First-principles data

| Crystal | Theory | Lattice parameter along the a axis [angstrom] | Density ρ [g/cc] | Nearest-neighbor distance averaged over all atoms [angstrom] | experimental value |
|---|---|---|---|---|---|
| Heusler SnPd₂Y | PBEsol | 6.694 | 9.309 | 2.899 | a = 6.716 Å (polycrystal, powder X-ray diffraction) |